Computed values

alpha-quartz GeO2 (P3121), -1.5% biaxial strain in the (0001) plane; r²SCAN+D3(BJ); static permittivity: 6.1; vs experiment: unstrained GeO2 (P42/mnm): static permittivity 14.5 (single crystal, in the basal plane, infrared reflectance)
N5 W3 Zr2 (P-6m2); DFT (PBEsol); energy of formation: -0.90 eV/atom
Ge3C (R3m); DFT-LDA; volume: 16.7 Å³/atom
Be1 S1 Se5 Zn5 (Pm), at 1.5 GPa; PET-MAD-S 1.6+D3(BJ) (machine-learned potential); volume: 20.4 Å³/atom
Ag3 Al1 Ga2 O6 (C2/m); HSE06 hybrid DFT; energy of formation: -1.43 eV/atom
Cd1 O6 Zn5 (C222); DFT (PBEsol) (remark: without LO-TO splitting); top optical phonon: 524 cm-1
Ag1 Cu2 (I4/mcm); HSE06 hybrid DFT; density of states within about 0.2 eV of the Fermi level: 0.227 states/eV per atom
Au1 Cu1 I4 Rb1 Tl1 (C2); r2SCAN meta-GGA; volume: 39.9 Å³/atom
wurtzite ZnO, +3% shear strain between [0001] and [11-20]; PET-OMat-S+D3(BJ) (machine-learned potential); energy relative to the unstrained cell: 1.380 meV/atom; shear stress: 1.159 GPa
L12 Pt3Fe (Pm-3m); r²SCAN+rVV10; density of states within about 0.4 eV of the Fermi level: 0.789 states/eV per atom; spin polarisation near the Fermi level: -31.23 %; largest spin moment on one atom: 3.573 μB; vs experiment: ordered moment 3.3 μB (Cu3Au type, for Fe, 0 K, saturation moment)
Li2AcBSeS3 (Cm); AK13; mean electron mass: 0.55 m_e
Au3 Pd1 Ti2 (P4mm); OFR2; energy of formation: -0.56 eV/atom